La2PdCuGe2 (lanthanum palladium copper germanide) (P-6m2, hexagonal), ε_[1-100] = +2.4%, uniaxial
functional: HISS
calculated band gap: 0.0 eV

KSbS2 (C2/c), +0.75% uniaxial strain along [010]
functional: r²SCAN
a: 8.830 angstrom
lattice parameter b: 9.270 angstrom
length of lattice vector c: 6.900 angstrom
ρ: 3.116 g/cm³
nearest-neighbor distance averaged over all atoms: 2.636 angstrom
d_min(S–first shell): 2.438 angstrom
lab value: KSbS2 (C2/c): a = 8.75, b = 8.98, c = 6.84 Å (on the paper's own axes); unstrained KSbS2 (C2/c): density 3.19 g/cm³ (direct density measurement)